Simulation summary

WSn2S6 (C2/m) (on the lattice of WV2S6) was studied in rev-vdW-DF2, where its density of states N(E) averaged over approximately EF ± 0.2 eV equals 0.515 states/eV per atom.
AgF2 (silver difluoride) (Cmce) (+1% biaxial strain in the (010) plane) was studied in rVV10, where its mean atomic volume equals 15 A^3/atom. Experimentally, unstrained AgF2 (Pbca) has a volume of 13.80 Å³/atom (diffraction).
SrMnSb2 (P4/nmm) was studied in r2SCAN+SOC, where its largest local spin magnetic moment μ_spin equals 4.115 Bohr magnetons and its maximum on-site orbital magnetic moment (absolute value) equals 0.025 Bohr magnetons. When SrMnSb2 (orthorhombic Pnma) is measured, the ordered moment is 4 μB (single crystal, for Mn, 80 K, single-crystal neutron diffraction).
Within DFT-PBEsol, In2Se (indium(I) selenide) (P-3m1) is found to have an elastic stiffness c33 of 61.83 GPa, an elastic stiffness c44 of 26.74 GPa, a Hill-averaged Poisson ratio of 0.299, a polycrystalline longitudinal sound velocity of 3.020 km s⁻¹, a vt (polycrystal) of 1.618 km s⁻¹ and a Debye temperature from elastic constants of 181.0 K.
Within DFT-PBEsol, C14 ZrMn2 (no spin) is found to have an a of 4.855 Å, a c-axis length of 8.071 Å, a crystallographic density Dx of 8.108 g/cm^3 and a mean nearest-neighbor separation of 2.552 Å. Experimentally, ZrMn2 (hexagonal, P63/mmc) has a = 5.039, c = 8.24 Å.
Within SevenNet-l3i5 (machine-learned potential), Pb3H4Br2 (P-3m1) is found to have a formation energy per atom of 0.1 eV/atom.
NiZn2Cu5 (Pmmm) was studied in PET-OMat-S (machine-learned potential), where its bulk modulus K equals 135 GPa.
Ca2RuNbO6 (C2/m) was studied in DFT-r2SCAN, where its crystallographic density Dx equals 5.168 g/cm^3, its mean nearest-neighbor separation equals 2.059 Å, its a equals 9.513 Å, its unit cell dimension b equals 5.512 Å, its c-axis length equals 5.587 Å and its lattice angle β of the conventional cell equals 125.7 °.
Within MACE-MPA-0 (machine-learned potential), MnCu2 (Cmcm) is found to have a bulk modulus K of 122 GPa.
Nb5Te2 (I4/mmm) was studied in vdW-DF3-opt1, where its mean atomic volume equals 21 A^3/atom.
Within DFT-HSE06, TiVMo2O6 (R3) (+2% uniaxial strain along [0001], other dimensions held) (remark: doubtful) is found to have a calculated electronic band gap of 0.0 eV.
Within MACE-MPA-0 (machine-learned potential), SmScP2 (R-3m) is found to have a softest optical mode frequency at q = 0 (negative if unstable) of 145.2 cm⁻¹.